- YbGa2Se4 (Cccm): r²SCAN+rVV10 plasma frequency 0.57 eV, v_F,rms 1.61 ×10⁵ m/s, λ × ρ_0 505 ×10⁻¹⁶ Ω m², ω_p,min 0.49 eV, largest intraband plasma frequency 0.64 eV, product of bulk resistivity and mean free path (ρ_0λ) along the optimal axis 420 ×10⁻¹⁶ Ω m²
- BiF6LiNi (P4_2nm, tetragonal): r²SCAN+U Bi quadrupolar coupling constant C_Q (absolute value) 95.4 MHz, highest-frequency Bi NQR line 14.7 MHz, V_zz(Ni) -0.72 ×10²¹ V/m², asymmetry parameter of the electric field gradient at Ni 0.61, Ni quadrupolar coupling constant C_Q (absolute value) 2.80 MHz, highest-frequency Ni NQR line 1.49 MHz
- MoSc3 (Pnma, orthorhombic): r2SCAN interband contribution to ε_2 at 0.5 eV 54, interband contribution to ε_2 at 0.75 eV 44, interband contribution to ε_2 at 1 eV 43, interband contribution to ε_2 at 1.25 eV 41, interband contribution to ε_2 at 1.5 eV 38, interband contribution to ε_2 at 2 eV 29
- Na2O4Rb2Si (Pbca, orthorhombic): r²SCAN shifted to the HSE06 gap refractive index along the a axis at 589 nm 1.59, n_b(589 nm) 1.60, refractive index n_c at 589 nm 1.60
- NiPt (Pmc2_1, orthorhombic): r2SCAN formation energy from the elements -0.09 eV per atom; vs expt.: NiPt (P4/mmm): formation enthalpy = -19 kJ/mol (298 K, calorimetry)
- CsO6SV (Pbcm, orthorhombic): r2SCAN valence-band separation E_v1 − E_v2 0.00 eV
- AgSr2Zn5 (Cmcm, orthorhombic): r2SCAN ρλ figure of merit along the worst transport axis 27.1 ×10⁻¹⁶ Ω m²
- Br2IK5O (Immm, orthorhombic): r²SCAN+rVV10 formation energy relative to the convex hull 6 meV/atom, E_coh per atom 2.99 eV per atom, ρ 2.79 g/cm³, ΔE_f with SOC -1.669 eV per atom
- MgMnSe2 (R3m, rhombohedral): r²SCAN+rVV10 mean atoms-in-molecules (AIM) charge on Mg 1.65 e, mean atoms-in-molecules (AIM) charge on Mn 1.13 e, mean atoms-in-molecules (AIM) charge on Se -1.39 e
- Cs3F9Li2Pb (P-3m1, trigonal): r2SCAN m* of holes parallel to the (001) plane 3.6 mₑ
- C12H34Cl6O14Tb2 (P-1, triclinic): r²SCAN+rVV10 electron DOS mass m_de 3.0 mₑ, effective DOS N_c (T = 300 K) 1.3e+20 cm^-3, spacing of the two lowest CBs 0.11 eV, m_h* 9.7 mₑ, hole density-of-states effective mass 9.0 mₑ, effective density of states for holes at room temperature 6.8e+20 cm^-3
- La4MgZn2 (R-3m, rhombohedral): r2SCAN La 5d projected DOS at the Fermi level (states/eV per La atom) 1.35, La 4f projected DOS at the Fermi level (states/eV per La atom) 0.11, Zn 3d projected DOS at the Fermi level (states/eV per Zn atom) 0.019
- BiLa6Sb3Te2 (C2/m, monoclinic): r²SCAN+rVV10 ρλ figure of merit along the worst transport axis 31.3 ×10⁻¹⁶ Ω m²
- Ta14WIr (Cmmm): r2SCAN mean atoms-in-molecules (AIM) charge on Ta 0.20 e, mean atoms-in-molecules (AIM) charge on W -0.79 e, mean atoms-in-molecules (AIM) charge on Ir -1.95 e
- C8H12CuN4O6V2 (P21/c): r²SCAN+rVV10 depth of the other spin channel's band edge below the valence band maximum 0.15 eV, opposite-spin CBM relative to the overall CBM 0.18 eV
- Bi2CuZr6 (P-62m, hexagonal): r2SCAN volume-normalized absorption cross section of a small nanosphere in water (400–700 nm) 14 μm²/μm³, volume-normalized absorption cross section of a small nanosphere in water (700–1350 nm) 5.0 μm²/μm³
- CrRh2Si (I4/mmm, tetragonal): r2SCAN number of electrons in occupied 4d states per Rh atom 8.3, occupied Rh 4d band centre relative to E_F -3.35 eV, number of electrons in occupied 3d states per Cr atom 4.9, occupied Cr 3d band centre relative to E_F -2.38 eV, number of electrons in occupied 3p states per Si atom 2.8, occupied Si 3p band centre relative to E_F -4.69 eV
- BaLuIO6 (P312): r²SCAN with spin–orbit coupling E_g (r2SCAN+SOC) 2.78 eV
- ClCs2F6Re (C2/m, monoclinic): r2SCAN conduction-band effective mass 7.10 mₑ
- InIr2Mg (Fm-3m, cubic): r2SCAN volume 15.7 A^3/atom
- C2CsHgO6 (C2/c, monoclinic): r2SCAN formation energy from the elements -1.24 eV per atom
- Hf3NbFe4 (P4/mmm): r2SCAN ρλ figure of merit along the worst transport axis 18.4 ×10⁻¹⁶ Ω m²
- Ca2Rh5SnSi2 (P4/mbm): r2SCAN unscreened Drude ħω_p 3.00 eV, lowest of the three principal unscreened plasma energies 2.00 eV, energy of the lowest-lying plasmon 13.01 eV, quasi-static Q_LSPR (−ε_1/ε_2) at 633 nm 0.13, solar absorptivity of the opaque material 45 %, daylight transmission at 10 nm thickness 30 %
- Bi2Cl7Li (P-1, triclinic): r²SCAN+rVV10 V_zz(Li) -0.073 ×10²¹ V/m², asymmetry parameter of the electric field gradient at Li 0.40, Li quadrupolar coupling constant C_Q (absolute value) 0.071 MHz, highest-frequency Li NQR line 0.036 MHz